Calculated properties

Q: What does PET-OMat-S (machine-learned potential) give for the copper aluminum indium selenide CuAl3In2Se8 (space group P-4, no. 81)?
A: The Hill shear modulus is 19.68 GPa, the aggregate Young's modulus Y (VRH) is 49.20 GPa, the elastic constant C11 is 51.17 GPa, the elastic constant C12 is 26.83 GPa, the elastic constant C13 is 23.63 GPa and the elastic constant C33 is 45.56 GPa.

Task: estimate the r2SCAN+rVV10 result for NiAs-type ScTe.
Answer: atomic volume 25.5 Å3/atom

In experiments on NaAuTe (P63/mmc), a = 4.567, c = 8.483 Å (diffraction).
Task: estimate the GGA-PBEsol result for the sodium gold telluride NaAuTe (space group P6_3/mmc, no. 194).
Answer: lattice parameter along the a axis 4.651 Å, c 8.387 Å, calculated density 7.346 g/cm^3 and average nearest-neighbor distance ⟨dNN⟩ 2.926 Å

Task: estimate the SevenNet-0 (machine-learned potential) result for the vanadium chromium ruthenium nitride V2CrRuN4 (space group P3m1, no. 156).
Answer: ΔEf -0.50 eV atom⁻¹

Q: What does DFT-LDA give for Au3Pd intermetallic (space group I4/mmm, no. 139)?
A: The near-Fermi-level density of states (DOS, window half-width ≈ 0.2 eV) is 0.321 states/eV per atom and the mean Fermi velocity ⟨vF⟩ is 9.354 10⁵ m/s.

Q: What does SevenNet-l3i5+D3(BJ) (machine-learned potential) give for ordered InTe0.25Se0.5S0.25 (space group P3m1, no. 156)?
A: The ΔEf is -0.44 eV atom⁻¹.

Task: estimate the HSE result for BeCdSnGeP4 (space group I-4, no. 82).
Answer: calculated minimum direct band gap 1.735 eV

Q: What does vdW-DF-cx give for Au3PS4 (space group P-43m, no. 215)?
A: The atomic volume is 21.2 Å3/atom.

Task: estimate the DFT-LDA result for In3B2SbAs4 (space group Imm2, no. 44).
Answer: near-Fermi-level density of states (DOS, window half-width ≈ 0.2 eV) 0.123 states/eV per atom

Q: What does GGA-PBEsol give for ordered Ge0.6Sn0.4Se0.4Te0.6 (space group C2/m, no. 12)?
A: The atomic volume is 26.0 Å3/atom.

Q: What does MACE-MPA-0 (machine-learned potential) give for AgAuNiSn intermetallic (space group P3m1, no. 156) (at 2.5 gigapascals)?
A: The atomic volume is 17.8 Å3/atom.

Task: estimate the r²SCAN result for T′-La2CuO4 (shear strain of +2.4% between the [100] and [001] directions).
Answer: near-Fermi-level density of states (DOS, window half-width ≈ 0.2 eV) 0.107 states/eV per atom, E(ε) − E(0) 1.210 meV per atom and shear stress σs 1.123 GPa